Computed values

Crystal & Symmetry & Functional & Remark & Atomic volume [Å3/atom] & measured \\
\hline
Al4ZrTiO10 & Amm2 & r2SCAN meta-GGA & - & 10.6 & - \\
Li$_{4}$S$_{3}$O & P3m1 & DFT (PBE) & - & 14.6 & - \\
BaSrZrSnO$_{6}$ & F-43m & DFT (PBE) & - & 14.5 & - \\
TiCoGe & P-62m & DFT (PBEsol) & - & 13.3 & - \\
PbSrHf$_{2}$O$_{6}$ & P4/mmm & SevenNet-l3i5+D3(BJ) (machine-learned potential) & - & 14.1 & - \\
K$_{2}$SnTe$_{3}$ & Cmce & MACE-MPA-0 (machine-learned potential) & - & 39.0 & volume = 36.01 Å³/atom (170 K, diffraction) \\
WMoC & P21212 & r2SCAN meta-GGA & - & 12.4 & - \\
WMo$_{2}$S$_{6}$ & Cm & PBE+D3(BJ) & - & 17.2 & - \\
TaNO & C2/m & MACE-MPA-0+D3(BJ) (machine-learned potential) & - & 13.7 & volume = 13.51 Å³/atom (diffraction) \\
CsKH$_{2}$F$_{4}$ & I422 & PET-MAD-S 1.6+D3(BJ) (machine-learned potential) & - & 15.9 & - \\
rock-salt TaC & Fm-3m & optB88-vdW & - & 11.1 & volume = 11.04 Å³/atom (diffraction) \\
hcp Ag & - & DFT (PBEsol) & - & 16.7 & volume = 17.81 Å³/atom (diffraction) \\
SiO$_{2}$ & Cc & DFT (PBEsol) & - & 15.5 & volume = 14.74 Å³/atom (diffraction) \\
Ga$_{2}$Al$_{2}$SbAs$_{3}$ & Pm & PET-OMAD-S (machine-learned potential) & - & 24.2 & - \\
ScInN2 & I41/amd & DFT-LDA & - & 11.7 & - \\
GaAlSbAs & I2$_{1}$2$_{1}$2$_{1}$ & DFT (PBE) & - & 26.7 & - \\
Sr$_{2}$HfTiO$_{6}$ & P4/mbm & DFT (PBEsol) & - & 12.6 & - \\
Sn$_{2}$GeSeTe$_{2}$ & P3m1 & PET-OMat-S (machine-learned potential) & - & 30.0 & - \\
MnP-type CrP & - & DFT (PBE) & - & 12.2 & volume = 12.47 Å³/atom (diffraction) \\
Ba$_{2}$ZrTiO$_{6}$ & P4mm & PW91 & - & 14.3 & - \\
rhombohedral BiAlO3 & R3c & DFT (PBEsol) & - & 11.0 & - \\
MoO$_{3}$ & P4/nmm & r2SCAN meta-GGA & - & 14.2 & MoO3 (Pnma): volume = 12.68 Å³/atom (293 K, diffraction) \\
TaNbP2 & Imm2 & PET-OMat-S+D3(BJ) (machine-learned potential) & - & 15.5 & - \\
BaSrTi$_{2}$O$_{6}$ & I4mm & rigid-ion Morse (force field) & doubtful & 12.5 & - \\
hexagonal antiperovskite Ba$_{3}$NBi & - & PET-OMAD-S (machine-learned potential) & - & 33.4 & - \\
GaSe & I4/mcm & PET-OMat-S (machine-learned potential) & - & 24.3 & GaSe (P63/mmc): volume = 24.13 Å³/atom (diffraction) \\
zinc-blende SiGe & F-43m & SevenNet-l3i5 (machine-learned potential) & - & 21.9 & - \\
CdBrI & P3m1 & PBE+D3(BJ) & - & 32.2 & - \\
AlInO$_{3}$ & R32 & DFT (PBEsol) & - & 10.6 & - \\
PbSiGe$_{3}$C$_{5}$ & R3m & DFT (PBEsol) & - & 12.7 & - \\
Nb$_{2}$Cd$_{3}$SbP$_{3}$ & R3m & DFT (PBEsol) & - & 22.8 & - \\
KYS$_{2}$ & R-3m & DFT (PBE) & - & 26.2 & volume = 25.54 Å³/atom (293 K, diffraction) \\